CuS2Sc (C2/m) by HSE06 => calculated least direct gap 1.98 eV, calculated band gap with spin-orbit coupling 1.97 eV; vs observed: CuS2Sc (P3m1): smallest direct gap = 2.3 eV (optical absorption), band gap = 1.8 eV (optical absorption)
Y3Zn11 (Immm) by r2SCAN => bulk modulus 85 GPa